Task: estimate the HSEsol result for GaIn2As3 (I-4m2, No. 119) (under biaxial strain of +2.4% in the (001) plane, other dimensions fixed).
Answer: computed band-gap energy 0.2 eV

Task: estimate the r2SCAN+rVV10 result for hexagonal GeSb2Te4 (R-3m).
Answer: computed band-gap energy 0.4 eV

Q: What does PBEsol give for RbAgCl2 (P-3m1)?
A: The computed band-gap energy is 2.4 eV.

Q: What does PBE give for ordered Ga0.75Al0.25P (Amm2, No. 38) (under biaxial strain of +2% in the (001) plane, other dimensions fixed)?
A: The computed band-gap energy is 1.4 eV.

Task: estimate the HSE06@PBE result for β-silicon nitride (P63/m, No. 176) (+3.6% axial strain in the [1-100] direction).
Answer: computed band-gap energy 5.7 eV
In the lab, unstrained Si3N4 (amorphous) shows a band gap of 5.0 eV (stoichiometric).

Task: estimate the HSE06@PBE result for InAl2N3 (P-3m1, No. 164) (ε_biax = -2% in the (0001) plane).
Answer: computed band-gap energy 3.7 eV

Q: What does HSEsol give for TaAs2 (tantalum diarsenide) (C2/m, No. 12) (ε_biax = +1.6% in the (010) plane)?
A: The computed band-gap energy is 0.0 eV.

Task: estimate the HSE06@PBE result for a sheet of ordered PtSe0.25S1.75.
Answer: computed band-gap energy 2.5 eV

Task: estimate the PBEsol result for GaLiAsCl (I212121, No. 24) (under biaxial strain of +2% in the (010) plane, other dimensions fixed).
Answer: computed band-gap energy 1.2 eV

Q: What does HSE06@PBE give for SiGe2N4 (I-42d, No. 122) (under biaxial strain of -1.5% in the (001) plane, other dimensions fixed)?
A: The computed band-gap energy is 4.5 eV.

Q: What does PBE give for PtNi5 (Pmmm) (-1% uniaxial strain along [001])?
A: The computed band-gap energy is 0.0 eV.

Q: What does HSE06@PBE give for ilmenite-type magnesium metastannate?
A: The computed band-gap energy is 4.4 eV.
In experiments on MgSnO3 (phase not stated), the optical gap is 3.38 eV (film, direct allowed, spray-deposited from 1:1 Mg:Sn solution, annealed at 500 C, Tauc plot).

Task: estimate the LDA result for ordered Ga0.25Al0.75N (P3m1, No. 156) ([0001] axis strained by +1.6%, remaining dimensions unchanged).
Answer: computed band-gap energy 3.3 eV
Experimentally, Ga0.25Al0.75N (alloy, wurtzite, P63mc) has a band gap of 5.25 eV (film, 300 K, deep-UV photoluminescence).

Task: estimate the PBEsol result for PtIr (Pm-3m, No. 221) (constrained to the CoPt lattice).
Answer: computed band-gap energy 0.0 eV

Q: What does PBE give for ordered NaGe0.5Sn0.5O2 (P-6m2, No. 187)?
A: The computed band-gap energy is 0.0 eV.

Task: estimate the HSE03 result for wurtzite InP (P63mc).
Answer: computed band-gap energy 1.1 eV
As measured, InP (P63mc) has a band gap of 1.42 eV (nanostructure, 300 K, photoluminescence).